{"formula": "Na2NbO4Tl", "sg": "I-42m", "case": "(110) biaxial strain, ε = +1%", "xc": "DFT-PBEsol", "reciprocal of the direction-averaged inverse hole effective mass [mₑ]": 2.030, "strain energy [meV atom⁻¹]": 0.334, "avg. in-plane stress (+ = tension) [GPa]": 0.401}
{"formula": "Cu2HfSSe2", "sg": "C2/m", "xc": "rSCAN", "formation energy from the elements [eV atom⁻¹]": -0.93}
{"formula": "AgSiZr", "sg": "I4/mmm", "xc": "MACE-MPA-0 (machine-learned potential)", "G_VRH [GPa]": 64.37, "VRH Young's modulus [GPa]": 163.5, "c11 [GPa]": 188.6, "c12 [GPa]": 114.4, "c13 [GPa]": 65.09, "c33 [GPa]": 203.5}
{"formula": "W2AlInS8", "sg": "Cm", "xc": "DFT-r2SCAN", "reciprocal of the direction-averaged inverse hole effective mass [mₑ]": 0.464, "median of the energy distribution of optical transitions [eV]": 2.338}
{"formula": "sodium lanthanum titanate", "sg": "P4/mmm", "case": "(100) biaxial strain, ε = +1%", "xc": "DFT-PBEsol", "remark": "doubtful", "electron band mass [mₑ]": 0.61}
{"formula": "Br2I4NbRb2", "sg": "C2/m", "case": "under uniaxial strain of +1.5% in the [100] direction", "xc": "SevenNet-0 (machine-learned potential)", "strain energy [meV atom⁻¹]": 0.184, "tension-positive uniaxial stress [GPa]": 0.092}
{"formula": "Al4CuLa2Pd3", "sg": "P-4m2", "xc": "PET-OMAD-S (machine-learned potential)", "G_VRH [GPa]": 7.84, "VRH Young's modulus [GPa]": 22.90, "c11 [GPa]": 114.5, "c12 [GPa]": 82.56, "c13 [GPa]": 83.10, "c33 [GPa]": 124.1}
{"formula": "Sc2SiS", "sg": "R-3m", "xc": "SCAN+rVV10", "formation energy from the elements [eV atom⁻¹]": -1.45}
{"formula": "Cl2HgNO3Rb", "sg": "P63/mmc", "xc": "SevenNet-l3i5 (machine-learned potential)", "remark": "without LO-TO splitting", "highest Γ-point phonon frequency [cm⁻¹]": 1288}
{"formula": "CeCoAl4", "sg": "Cmcm", "xc": "DFT-PBEsol", "atomic volume [Å³/atom]": 17.1}
{"formula": "UB12", "sg": "Fm-3m", "xc": "DFT-PBEsol", "near-Fermi-level density of states (DOS, window half-width ≈ 0.4 eV) [states/eV per atom]": 0.334}
{"formula": "F4In2Sn", "sg": "I4/mmm", "xc": "DFT (LDA)", "onset of the high-absorption region (α ≥ 10/μm) [eV]": 2.261, "R at 589 nm [%]": 29.82, "real refractive index (589 nm)": 3.384, "extinction coefficient at 589 nm": 0.261, "real refractive index (193 nm)": 1.532, "extinction coefficient at 193 nm": 1.221}
{"formula": "CrCu2NZn", "sg": "P4/mmm", "case": "(001) biaxial strain, ε = -3%", "xc": "DFT-PBEsol", "a-axis lattice constant [Å]": 3.761, "c [Å]": 3.813, "density [g/cm³]": 7.958, "average nearest-neighbor distance [Å]": 2.042, "distance from chromium to the closest atom in its first coordination shell [Å]": 1.906, "distance from Cr to its farthest first-shell neighbor [Å]": 1.906}
{"formula": "GeIn2S4Sn", "sg": "P2/m", "xc": "SOGGA", "atomic volume [Å³/atom]": 21.2}
{"formula": "ReV", "sg": "P21/m", "case": "sheared by +1.5% between the [010] and [100] axes", "xc": "DFT-PBEsol", "near-Fermi-level density of states (DOS, window half-width ≈ 0.2 eV) [states/eV per atom]": 0.592, "mean Fermi speed [10⁵ m/s]": 5.306, "strain energy [meV atom⁻¹]": 1.405, "shear stress σs [GPa]": 2.231}
{"formula": "potassium hexafluorophosphate", "sg": "R-3", "xc": "GW (G0W0@r²SCAN)", "calculated bandgap [eV]": 12.65}
{"formula": "BaCu2O2", "sg": "I41/amd", "xc": "DFT-r2SCAN", "remark": "doubtful", "electron band mass [mₑ]": 0.37}
{"formula": "MoPt2Se6", "sg": "C2/m", "xc": "rev-vdW-DF2", "formation energy from the elements [eV atom⁻¹]": -0.29}
{"formula": "MnRh2TeO8", "sg": "P2/m", "xc": "DFT-r2SCAN", "calculated bandgap [eV]": 0.00}
{"formula": "AuIr3Y4", "sg": "P4/mmm", "case": "under uniaxial strain of +1% in the [100] direction", "xc": "DFT-PBEsol", "atomic volume [Å³/atom]": 20.1}
{"formula": "As5Ga6P", "sg": "C2", "xc": "DFT-r2SCAN", "formation energy from the elements [eV atom⁻¹]": -0.47}
{"formula": "cadmium sulphide", "sg": "P3m1", "xc": "Stillinger-Weber (force field)", "atomic volume [Å³/atom]": 24.8, "experiment": "CdS (F-43m): volume 24.81 Å³/atom (diffraction)"}
{"formula": "MoW6", "sg": "C2/m", "xc": "MACE-MPA-0 (machine-learned potential)", "remark": "without LO-TO splitting", "highest Γ-point phonon frequency [cm⁻¹]": 226}
{"formula": "Ba2HfOS3", "sg": "Immm", "xc": "DFT-PBEsol", "reciprocal of the direction-averaged inverse hole effective mass [mₑ]": 0.597, "G_VRH [GPa]": 38.27, "VRH Young's modulus [GPa]": 98.46, "Poisson's ratio (Hill)": 0.286, "longitudinal wave speed cL in a polycrystal [km/s]": 4.723}